HSE06 run on Li2IrSi3 [P63/mmc], (10-10) surface plane, 8.6 Å film finished: workfunction = 3.91 eV
r²SCAN run on InSb3Se6 [P21/m], (010) surface plane, 8.2 Å film (remark: doubtful: it includes the strain energy of another functional's geometry) finished: surface energy per unit area = 0.19 J m⁻²
rev-vdW-DF2 run on TaCr2S6 [P-31m] finished: mean atomic volume = 18.2 A^3/atom
HSE06 run on GaTaO4 [C2/m], (001) surface plane, 19.1 Å film finished: theoretical electronic band gap = 5.20 eV; vs lab value: bulk GaTaO4 (P2/c): band gap = 4.61 eV (powder, diffuse reflectance)
r²SCAN run on WMo2O8, neutral W-on-Mo antisite in a sheet, 33-atom cell finished: height difference Δz between the highest and lowest atoms = 6.992 Å, average nearest-neighbor outward relaxation at the defect site = 0.000 Å, largest atomic shift in the host crystal = 0.043 Å
PBEsol run on SrZn2GeSi [I4mm] finished: N(E) within ~0.2 eV of EF = 0.208 states/eV per atom
PBEsol+DMFT run on LaFe2Si [R3m] finished: largest persistent d-electron local moment in the paramagnet = 0.921 μB, largest instantaneous d-shell moment m_inst = 1.965 μB, mass enhancement factor = 2.140
PBEsol run on HfFe4Pd [F-43m], neutral Hf vacancy, 24-atom cell, from the pure elements finished: defect formation energy = 4.92 eV
PBEsol run on SrCaTi2N4 [P4mm], neutral titanium monovacancy (site 1 of 2), 32-atom cell (remark: doubtful: the moment doesn't fit the electron count, so bands are partly filled on this k-mesh) finished: net μ_spin per cell = 3.111 μB, largest on-site spin moment = 0.686 μB
r²SCAN run on Zr5Ni4Al [P4/m], vanadium atom occupying a zirconium lattice site (4-fold site), 1 in 15 finished: N(E) within ~0.4 eV of EF = 0.722 states/eV per atom, spin polarisation near the Fermi level = 2.19 %, net μ_spin per cell = 2.962 μB, largest on-site spin moment = 2.656 μB
PBEsol run on NbRu3Ge2 [P4/mmm], neutral ruthenium monovacancy (13-fold site), 24-atom cell, from the pure elements finished: defect formation energy = 1.75 eV
HSE06 run on Mn6ZnGeN2 [P4/mmm] finished: largest on-site spin moment = 3.554 μB